Calculated properties

Ti$_{4}$C$_{5}$ (titanium carbide) in I4/m, at the lattice parameters of Ti$_{4}$O$_{5}$ | AM05 | N(E) within ~0.2 eV of E$_{F}$: 0.374 states/eV per atom
Ca$_{2}$LaS$_{3}$ (calcium lanthanum sulfide) in P$\bar{3}$m1 | DFT-r2SCAN | E$_{form}$: -2.43 eV atom⁻¹
ScAlN$_{2}$ (scandium aluminum nitride) in I4$_{1}$/amd, biaxially strained by -4.5% in the (110) plane, cell otherwise fixed | DFT-HSE06 | calculated band-gap energy: 1.74 eV
Ga$_{4}$AlP$_{4}$Sb in Imm2, biaxially strained by -3% in the (001) plane, cell otherwise fixed | DFT-HSE06 | calculated band-gap energy: 1.04 eV
magnesium tungsten oxide in I4$_{1}$/a | DFT-PBEsol | calculated band-gap energy: 3.02 eV [experiment: MgWO4 (wolframite, monoclinic, P2/c): band gap = 4.06 eV]
B$_{3}$AlP$_{3}$As in Pmm2 | GFN1-xTB (tight binding) | Debye temperature from elastic constants: 649.9 K
Sn3Pb3S2Se4 in C2, +1% biaxial strain in the (010) plane | AM05 | strain energy: 1.648 meV/atom | mean in-plane stress (negative in compression): 0.984 GPa
Ir$_{2}$RhTe$_{3}$S$_{6}$ in C2/m | DFT-r2SCAN | V/N: 21.4 A^3/atom
Ag2ZnGeS4 in I-42m | rev-vdW-DF2 | electron band mass: 0.09 m_0
MoPd3 in P63/mmc | PBEsol+SOC | N(E) within ~0.2 eV of E$_{F}$: 0.924 states/eV per atom
RbGaTe2 in I4/mcm | DFT-PBEsol | V/N: 33.0 A^3/atom
RbKZn$_{2}$P$_{2}$ (rubidium potassium zinc phosphide) in P$\bar{3}$m1 | PBEsol on HSE06 bands+SOC | orientation-averaged electron mobility at room temperature: 334.8 cm²/(V s) | basal-plane electron mobility at room temperature: 383.1 cm²/(V s) | μ$_{e}$,∥c (300 K): 238.1 cm²/(V s) | Tr(μ$_{h}$)/3 at room temperature: 53.39 cm²/(V s) | in-plane (ab) hole mobility at room temperature: 77.78 cm²/(V s) | out-of-plane (c-axis) hole mobility at room temperature: 4.629 cm²/(V s)
Y-Hf-Ru compound YHfRu$_{2}$ in P4/mmm | DFT-PBEsol | V/N: 17.7 A^3/atom
SrPtTe (strontium platinum telluride) in I4$_{1}$md | DFT-HSE06 | C$_{44}$: 13.56 GPa | Poisson's ratio (Hill): 0.360 | longitudinal wave speed c$_{L}$ in a polycrystal: 3.421 km s⁻¹ | v$_{t}$ (polycrystal): 1.602 km s⁻¹ | Debye temperature from elastic constants: 179.2 K
Zr-In-Al compound Zr$_{2}$InAl in I$\bar{4}$m2 | DFT-PBEsol | ρ$_{0λ}$ averaged over transport directions: 20.63 10⁻¹⁶ Ω m² | in-plane ρλ product: 29.73 10⁻¹⁶ Ω m² | c-axis resistivity–mean free path product: 12.79 10⁻¹⁶ Ω m² | Poisson's ratio (Hill): 0.325
SnPtO$_{4}$ (tin platinum oxide) in Cmmm | mBEEF (remark: doubtful: the gap is so narrow that the bands may be crossed or inverted) | calculated direct band gap: 0.038 eV
BaAu2SnS2Se2 in C2 | BEEF-vdW | V/N: 29.9 A^3/atom
Ti$_{3}$GaN$_{2}$ (titanium gallium nitride) in P6$_{3}$/mmc | DFT-r2SCAN | unit-cell edge length a: 2.998 Å | lattice parameter c: 18.12 Å | density: 5.684 g/cm³ | mean NN distance: 2.193 Å
Ba$_{4}$SSe$_{3}$ in Cmmm, +2.4% biaxial strain parallel to (100) | DFT-r2SCAN | V/N: 36.9 A^3/atom
Ga$_{2}$AlP$_{2}$As in Imm2, +3% biaxial strain parallel to (010) | HSE12 | calculated band-gap energy: 2.24 eV
BaSbAsO$_{6}$ in P312, P = 8 GPa | DFT-HSE06 | V/N: 13.6 A^3/atom
AgAlSiS4 in I-4 | DFT-r2SCAN | E$_{form}$: -0.85 eV atom⁻¹
Al$_{3}$GaGeO$_{8}$ in Cm | DFT-PBEsol | electron band mass: 0.36 m_0
Y-Ir-Pd compound Y$_{4}$Ir$_{3}$Pd in P4/mmm | r2SCAN+SOC | E$_{form}$: -0.89 eV atom⁻¹
PbZn$_{4}$Te$_{2}$Se$_{3}$ in Cm | evGW@r2SCAN | calculated band-gap energy: 1.95 eV
AgTlGeF$_{6}$ in P312 | SevenNet-l3i5 (machine-learned potential) | lowest zone-centre optic mode frequency (negative when imaginary): 20.58 cm⁻¹
SrPbSn2O6 in R3, +1.6% uniaxial strain along [0001], other dimensions held | PBEsol+D3(BJ) | strain energy: 1.158 meV/atom | stress along the uniaxial loading direction (positive for tension): 1.870 GPa
Mg$_{3}$Al$_{3}$Sb$_{3}$SO$_{2}$ in Cm | r2SCAN+D3(BJ) (remark: doubtful: the cell's symmetry or starting geometry may have kept it from a lower structure) | calculated band-gap energy: 0.00 eV
hydrogen in Pa$\bar{3}$, P = 1 GPa | rVV10 (remark: doubtful: two programs disagree under rVV10) | V/N: 7.8 A^3/atom
C in R-3m, +3.6% shear strain between [1-100] and [0001] | GFN1-xTB (tight binding) | strain energy: -0.058 meV/atom | σ$_{shear}$: -0.029 GPa
LiYSe$_{2}$ (lithium yttrium selenide) in I4$_{1}$/amd, at the lattice parameters of LiYS$_{2}$ | HSEsol+SOC | calculated direct band gap: 1.733 eV
3R-MoSSe in R3m | evGW0@PBEsol | calculated direct band gap: 2.022 eV